First-principles data

Formula & Symmetry & experiment & Method & Result \\
\hline
TlPaO$_3$ & No. 221 & - & r2SCAN & calculated bandgap 3.00 eV \\
Zr$_2$InC MAX phase & - & - & PBEsol & G-modulus 89 GPa; E-modulus 217 GPa \\
TaOI$_2$ & No. 12 & - & HSE06 & calculated smallest valence-to-conduction band separation at the same k-point 1.86 eV; calculated electronic band gap E$_g$ with SOC included 1.62 eV \\
Li4RhH5 & I4/m & Li4RhH5 (Cmcm): volume = 7.78 Å³/atom (diffraction) & r2SCAN & V/N 7.9 Å3/atom \\
Rb2PtGeTe4 & I4/mcm & - & r2SCANh & V/N 35.0 Å3/atom \\
Gd7Ti5O20 & Pm & - & r2SCAN & ρ 6.37 g/cm^3; decomposition energy (negative if stable) 39 meV atom⁻¹; cohesive energy 6.96 eV per atom \\
La2O2Te & I4/mmm & - & DD-r2SCANH with spin-orbit coupling & calculated bandgap 3.11 eV \\
LaB$_2$C$_2$ (101) surface & No. 127 & - & r2SCAN+rVV10 & surface formation energy 1.93 J/m2 \\
KLiY$_2$Ge$_2$S$_6$ & No. 2 & - & r2SCAN+rVV10 & G-modulus 17 GPa; E-modulus 42 GPa \\
SnGe$_2$Si & No. 122 & - & an optimally tuned hybrid with spin-orbit coupling & calculated bandgap 0.79 eV \\
Li$_5$RhPd$_4$In$_6$ & No. 216 & - & HSE06 & calculated bandgap 0.00 eV \\
KNa$_2$BiTe$_3$ & No. 198 & - & r2SCAN & V/N 34.7 Å3/atom \\